Computed values

According to PET-MAD-S 1.6 (machine-learned potential), AlIn3N2PAs (P1) (-2% uniaxial strain along [001]) has an atomic volume of 18.8 Å³/atom.

At the HSE06 level, La4Ti4SiGeO18 (Cm) shows an atomic volume of 12.6 Å³/atom.

According to PET-MAD-S 1.6 (machine-learned potential), MgHgZnSe3 (#156) (ε_biax = -3% in the (11-20) plane) (remark: without LO-TO splitting) has a highest Γ-point phonon frequency of 314 cm^-1.

According to PBEsol, NbNiSi (#189) has a frequency of the lowest Γ-point optical mode (negative values denote imaginary frequencies) of 150.1 cm^-1, a phonon-limited in-plane resistivity ρ_ab at room temperature of 186.9 uOhm cm, a phonon resistivity ρ_ph parallel to c at room temperature of 65.77 uOhm cm, an electron-phonon coupling constant λ of 0.567 and a conduction-electron mean free path at room temperature of 2.062 nm.

According to PBEsol, AuCu6Si (#187) has a compression modulus of 169 GPa.

According to r²SCAN+D3(BJ)-ATM, ordered Cs2Te0.5Se0.5S2 (#8) has an electron band mass of 0.61 m0.

According to TM, Ca2PtAu (P4/mmm) has a formation energy from the elements of -0.66 eV per atom.

At the r²SCAN level, Pt5In (P-62m) shows an a-axis lattice constant of 4.878 Å, a length of lattice vector c of 4.653 Å, a ρ of 18.88 g/cm³ and an avg. NN distance r_NN of 2.793 Å.

According to HSE06, PdCu4In (Cmmm) has an atomic volume of 14.1 Å³/atom.

At the r²SCAN0 level, InAlPSb (Pmm2) (-3% biaxial strain in the (001) plane) shows a theoretical direct gap E_g,dir of 1.695 eV.

According to r²SCAN+rVV10, ordered Sn0.5Ge0.5Se0.5Te0.5 (#11) has an average bond length from Ge to its 3 closest atoms of 2.677 Å.

At the r²SCAN level, RhAsSe (#29) shows an electron band mass of 0.35 m0.

At the PBEsol level, NbVAu2 (#123) (ε_biax = -0.75% in the (110) plane) shows a theoretical band gap of 0.00 eV.

According to MS0, AlGaSe5 (#82) (at p = 0.5 GPa) has a theoretical band gap of 2.11 eV.

According to PBEsol, NbNi2In (#225) has an atomic volume of 14.2 Å³/atom.

According to HSE06, CaGeF6 (Fm-3m) (on the lattice of CaTiF6) has an avg. NN distance r_NN of 1.875 Å and a Ge-site bond length averaged over the 6 nearest neighbours of 1.811 Å.

According to rev-vdW-DF2, Ga2Al4P3Sb3 (P3m1) has a theoretical band gap of 0.00 eV.

At the r²SCAN level, Sr2CaSb2 (#36) shows a theoretical band gap of 1.47 eV.

At the SCAN level, Ba2AgSb (#160) shows an atomic volume of 43.9 Å³/atom.

According to PET-OMat-S+D3(BJ) (machine-learned potential), Bi3SbS3Te3 (#6) has a frequency of the lowest Γ-point optical mode (negative values denote imaginary frequencies) of 24.15 cm^-1.

According to r²SCAN+D3(BJ)-ATM, LuAlO3 (#161) has an atomic volume of 9.9 Å³/atom.

At the AFQMC level, LiCdPO4 (#82) shows a cohesive energy of 4.712 eV per atom.

At the PBEsol level, TiRuCN (Pmm2) shows a N(E) within ~0.2 eV of E_F of 0.526 states/eV per atom, a mean Fermi velocity ⟨v_F⟩ of 2.364 10⁵ m/s, a direction-averaged Drude plasma frequency of 3.238 eV and a direction-averaged ρλ of 14.89 10⁻¹⁶ Ω m².

At the MACE-MPA-0 (machine-learned potential) level, TiCu3S4 (#215) shows a G_VRH of 22.91 GPa, a Hill-averaged Young's modulus of 56.21 GPa, an elastic stiffness constant C11 of 76.19 GPa, an elastic stiffness constant C12 of 13.29 GPa, an elastic stiffness constant C44 of 18.50 GPa and a Hill-averaged Poisson ratio of 0.227.

According to LDA, Rb2Mg2H4ClF (#139) has a formation energy from the elements of -1.00 eV per atom.

According to vdW-DF2, La2Ir3Ge (R-3m) has a formation energy from the elements of -0.76 eV per atom.

According to Stillinger-Weber (force field), ordered Hg0.5Zn0.5S0.25Se0.75 (#160) (remark: without LO-TO splitting) has a highest Γ-point phonon frequency of 418 cm^-1.

At the r²SCAN+D3(BJ) level, MgTe (#166) (uniaxial [11-20] strain of +1%) shows an atomic volume of 33.0 Å³/atom. Experiment gives unstrained MgTe (P63mc) a volume of 33.00 Å³/atom (diffraction).

According to PBEsol, ZrGaSi2 (#139) has a N(E) within ~0.2 eV of E_F of 0.561 states/eV per atom, a mean Fermi velocity ⟨v_F⟩ of 4.790 10⁵ m/s, a G_VRH of 31.22 GPa, a Hill-averaged Young's modulus of 86.10 GPa, an elastic stiffness constant C11 of 141.0 GPa and an elastic stiffness constant C12 of 122.0 GPa.

According to PBEsol, MgBeGe2P4 (#82) (-3.6% biaxial strain parallel to (001), zero out-of-plane strain) (remark: without LO-TO splitting) has a highest Γ-point phonon frequency of 611 cm^-1.

At the PET-MAD-S 1.6 (machine-learned potential) level, ordered MgSn0.5Ge0.5As2 (#82) shows an atomic volume of 26.3 Å³/atom.

At the r²SCAN level, TiAg2In (#216) shows an atomic volume of 18.1 Å³/atom.